Computed values

Ba<sub>2</sub>HfOS<sub>3</sub> in Immm by MACE-MPA-0 (machine-learned potential) (remark: without LO-TO splitting) -> ω<sub>max</sub>(Γ) 280 cm⁻¹
BaMnAs in P4/nmm by rVV10 -> density of states within about 0.2 eV of the Fermi energy 0.689 states/eV per atom, degree of spin polarisation around E<sub>F</sub> -38.20 %, max. atomic spin moment m<sub>s</sub> 2.012 Bohr magnetons
MgScGa in P6<sub>3</sub>/mmc by N12 -> volume 19 Å3/atom
CaGa<sub>2</sub>O<sub>4</sub> (calcium gallate) in Cmcm by PBEsol -> polycrystalline transverse sound velocity 4.030 km s⁻¹, θ<sub>D</sub> from elastic constants 613.5 K
antifluorite Li2Te in Fm-3m, -0.5% biaxial strain in the (001) plane by HSE06 -> computed E<sub>gap</sub> 3.2 eV
CuCdAs in P63mc by PET-MAD-S 1.6 (machine-learned potential) (remark: without LO-TO splitting) -> ω<sub>max</sub>(Γ) 202 cm⁻¹
ordered Sn<sub>0.25</sub>Ge<sub>0.75</sub>O<sub>2</sub> in Immm by PBEsol (remark: doubtful) -> mean high-frequency relative permittivity 4.607, directionally averaged long-wavelength refractive index 2.146
Ag2SnCdCl6 in R3 by HSE06 -> lowest zone-centre optic mode frequency (negative when imaginary) 30.08 cm⁻¹
Lu<sub>2</sub>Zr<sub>2</sub>O<sub>7</sub> pyrochlore by PBEsol -> ε(0) 72
cubic aluminum phosphide, ε_[110] = -1%, uniaxial by r²SCAN -> strain-induced change in total energy 0.900 meV per atom, uniaxial stress (tension positive) -1.406 GPa
LaSc3 in P-6m2 by r²SCAN -> density of states within about 0.2 eV of the Fermi energy 1.574 states/eV per atom, mean magnitude of the group velocity on the Fermi surface 2.180 10⁵ m/s, directionally averaged bare plasma frequency 3.073 eV, Drude plasma frequency for light polarized in the basal plane 3.105 eV, Drude plasma frequency for light polarized along c 3.007 eV, orientationally averaged ρλ figure of merit 14.99 10⁻¹⁶ Ω m²
beta-cristobalite silica in I-42d, ε_[100] = +1%, uniaxial by Tersoff (force field) -> volume 16 Å3/atom [observed: unstrained SiO2 (P3221): volume = 12.56 Å³/atom (diffraction)]
CsK3H4O4 in P1 by LDA -> computed E<sub>gap</sub> 3.4 eV
Ti3MoRu2 in P4/mmm by PBEsol -> volume 15 Å3/atom
Y<sub>2</sub>AuAg<sub>3</sub> in P4mm by PET-OMat-S (machine-learned potential) -> volume 22 Å3/atom
Ru<sub>2</sub>RhCo in P2/m by PBEsol (remark: without LO-TO splitting) -> ω<sub>max</sub>(Γ) 257 cm⁻¹